## Sn2In2Ag2Au3 (Imm2, no. 44)
PW91 results
calculated E_gap: 0.00 eV

## ordered K0.5Li0.5NbO3 (R3, no. 146)
GW (G0W0 from PBE) results
calculated E_gap: 4.15 eV

## Sr2CaWO6 (Fm-3m)
HSE06@PBE results
calculated E_gap: 4.66 eV
lab value: Sr2CaWO6 (double perovskite, P21/c): band gap = 3.51 eV (powder, optical gap quoted from earlier work)

## LaLuAl2O6 (I-42m)
SCAN results
calculated E_gap: 4.31 eV

## SnGeSb4S8 (Cm)
HSE06@PBE results
calculated E_gap: 0.68 eV

## BiCrSrBaO6 (F-43m, no. 216)
LAK results
calculated E_gap: 0.00 eV

## magnesium aluminate (MgAl2O4) (Imma, no. 74)
SCAN results
calculated E_gap: 5.53 eV

## SnGeSi4O12 (C2), at 4 GPa
HSE06@PBE results
calculated E_gap: 5.68 eV

## TiSnPb2S6 (Pm, no. 6)
HSE03 results
calculated E_gap: 0.00 eV

## KCrF3 (Pm-3m), at 2 GPa
PBEsol results
calculated E_gap: 0.00 eV

## 1T-hafnium disulfide, [1-100]–[11-20] shear strain: +2.25%
optB88-vdW results
calculated E_gap: 1.06 eV
lab value: unstrained HfS2 (1T, CdI2-type, P-3m1): band gap = 1.99 eV (300 K, optical absorption)

## ZnO (P63/mmc)
HSE06@PBE results
calculated E_gap: 2.37 eV
lab value: ZnO (P63mc): band gap = 3.44 eV

## potassium tetrachloropalladate(II) (K2PdCl4) (P4/mmm, no. 123), (100) in-plane biaxial strain of +3.6%, no out-of-plane cell relaxation
HSE06 results
calculated E_gap: 2.81 eV
lab value: unstrained K2PdCl4 (P4/mmm): optical gap = 1.83 eV (single crystal, 8 K, optical absorption)

## silica (SiO2) (I4_1/amd, no. 141), +1.5% equibiaxial strain in (100)
HSE06@PBE results
calculated E_gap: 7.85 eV
lab value: unstrained SiO2 (phase not stated): band gap = 9.0 eV (300 K)

## ordered Hg0.5Zn0.5Cl2, isolated sheet, uniaxial strain of +0.75% in the sheet plane, transverse to the shortest primitive vector
HSE06@PBE results
calculated E_gap: 3.81 eV

## InYN2 (P2_1/m, no. 11), -1.5% equibiaxial strain in (010)
HSE06@PBE results
calculated E_gap: 1.61 eV

## MoHfO5 (Pm, no. 6)
mBJ results
calculated E_gap: 0.91 eV

## WInAl5O12 (P1, no. 1), -0.5% equibiaxial strain in (001)
HSE06@PBE results
calculated E_gap: 4.72 eV

## Bi2SbTe3 (P-3m1, no. 164)
revTPSS results
calculated E_gap: 0.00 eV

## 3R-MoSSe
rSCAN results
calculated E_gap: 0.75 eV
lab value: MoSSe (Janus 1H monolayer, P3m1): optical gap = 1.75 eV (monolayer, 77 K, photoluminescence)

## beta-silicon nitride, +0.8% equibiaxial strain in (11-20)
HSE06@PBE results
calculated E_gap: 5.63 eV
lab value: unstrained Si3N4 (amorphous): band gap = 5.0 eV (298 K)

## Mo2S3Se, sheet, +1% biaxial strain in its plane
HSE06@PBE results
calculated E_gap: 2.15 eV

## ordered In0.5Al0.5As0.5Sb0.5 (Pmm2, no. 25)
HSE06@PBE results
calculated E_gap: 0.74 eV

## Sb2PAs (P2_13, no. 198)
PBEsol results
calculated E_gap: 0.00 eV